MgCdScGa3O8 in R3m was studied in SevenNet-l3i5 (machine-learned potential), where its formation energy equals -2.15 eV per atom.
Na2TaNbO6 in R3 was studied in CHGNet 0.3.0 (machine-learned potential), where its atomic volume equals 12.4 Å3/atom.
CuSnO2 in P4mm (-1% biaxial strain in the (001) plane) was studied in rev-vdW-DF2, where its average v_F equals 4.378 10⁵ m/s, its E(ε) − E(0) equals 2.181 meV per atom and its average of the two in-plane principal stresses (tension taken as positive) equals -2.098 GPa.
Pb2AlTaO6 in P4/mmm, #123 (-1% biaxial strain parallel to (001)) was studied in DFT-PBE, where its atomic volume equals 12.4 Å3/atom.
Pb3ZnSe4 in R-3m, #166 was studied in PET-MAD-S 1.6 (machine-learned potential) (remark: without LO-TO splitting), where its highest Γ-point phonon frequency equals 171 cm^-1.
titanium orthosilicate (TiSiO4) in Pnc2, #30 was studied in rigid-ion Morse (force field) (remark: doubtful: it relaxed to a cell whose proportions differ from the given one's by over 8%), where its atomic volume equals 9.8 Å3/atom.
KLaZr2O6 in I-42m, #121 (-2.4% biaxial strain parallel to (001)) was studied in DFT-PBEsol, where its hole effective mass m_h* harmonically averaged over directions equals 1.276 m_0, its E(ε) − E(0) equals 15.32 meV per atom and its average of the two in-plane principal stresses (tension taken as positive) equals -7.407 GPa.
Within DFT-r2SCAN, Na4MnAuO5 in Cmcm is found to have a calculated k-mesh bandgap (can be wider than the actual bandgap, values under 0.1 eV given as 0) of 0.38 eV.
Within rev-vdW-DF2, TaMoS2Se2 in P-6m2 is found to have a stiffness matrix element C33 of 55.77 GPa and a stiffness matrix element C44 of 11.42 GPa.
Fe5Co2PtNi2 in P4/mmm, #123 was studied in PET-OMat-S (machine-learned potential), where its formation energy equals -0.02 eV per atom.
Within DFT-PBEsol, titanium dioxide (TiO2) in P3121, #152 is found to have a calculated minimum vertical band gap of 3.337 eV. In the lab, TiO2 (anatase, I41/amd) shows a smallest direct gap of 3.98 eV (experiment quoted from earlier work).
Within MACE-MPA-0 (machine-learned potential), L12 Pd3Fe in Pm-3m, #221 is found to have a lowest zone-centre optic mode frequency (negative when imaginary) of 130.5 cm^-1.
Within DFT-PBE, magnesium titanate (MgTiO3) in I4/mcm, #140 is found to have an electron effective mass m* of 0.81 m_0.
ordered Ge0.5Si0.5O2 in P21/c, #14 (uniaxial strain ε = -1% along [001]) was studied in GLLB-SC, where its hole effective mass m_h* harmonically averaged over directions equals 1.456 m_0.
Within DFT-r2SCAN, KFe2As2 in I4/mmm, #139 is found to have a net magnetic moment μ of 0.46 μB/atom.
Within DFT-PBEsol, tetragonal barium titanate in P4mm, #99 (P = 2 GPa) is found to have an a-axis length of 3.949 Å, a unit cell dimension c of 3.999 Å, a calculated density of 6.209 g/cm³, an average distance from each atom to its closest neighbor of 2.090 Å, a min. Ba–1NN distance of 2.769 Å and a longest center-to-vertex distance in the Ba coordination polyhedron of 2.852 Å. Measurements on BaTiO3 (perovskite, P4mm) at ambient pressure find a density of 6 g/cm³ (approximate). Measurements on BaTiO3 (tetragonal, P4mm) at ambient pressure find a = 3.994, c = 4.022 Å (polycrystal, X-ray diffraction).
CdZnSe2 in P3m1 was studied in PBE0@PBE, where its calculated E_gap equals 2.33 eV. Experimentally, CdZnSe2 (alloy, F-43m) has a band gap of 2.1 eV (experimental value quoted from Adachi's 2009 compilation).
Within PET-OMAD-S (machine-learned potential), Pd2Ge in P63/mmc (at 12 GPa) is found to have an atomic volume of 13.7 Å3/atom.
Within HSE06@PBE, Zn3SSeTe in Imm2, #44 is found to have a calculated minimum vertical band gap of 2.050 eV.
InGaS2 in P-3m1 (+1.5% biaxial strain in the (0001) plane) was studied in PBE+D3(BJ), where its a-axis length equals 3.779 Å, its unit cell dimension c equals 15.73 Å, its calculated density equals 4.245 g/cm³, its average distance from each atom to its closest neighbor equals 2.456 Å, its min. Ga–1NN distance equals 2.403 Å and its longest center-to-vertex distance in the Ga coordination polyhedron equals 2.629 Å.
Within PBE+D3(BJ), SnMo3Se8 in Imm2, #44 is found to have an atomic volume of 21.2 Å3/atom.
Within DFT-r2SCAN, Ca3Hf3Cd2C2 in P-4m2 (+3% biaxial strain in the (001) plane) (remark: doubtful: the average over energy may be far from the value at the Fermi level itself, and can even change the other way) is found to have a density of electronic states g(E) within roughly 0.2 eV on either side of the Fermi level of 0.729 states/eV per atom.
Within SevenNet-l3i5 (machine-learned potential), Ga2GeSiO7 in Cm, #8 (remark: doubtful: it relaxed to a cell whose proportions differ from the given one's by over 8%) is found to have a lowest zone-centre optic mode frequency (negative when imaginary) of -36.35 cm^-1.
Within DFT-PBEsol, Fe5Pd3Pt2 in R-3m, #166 is found to have a density of electronic states g(E) within roughly 0.2 eV on either side of the Fermi level of 1.295 states/eV per atom, a spin polarisation in the vicinity of the Fermi level of -78.77 % and a largest on-site spin moment of 3.057 Bohr magnetons.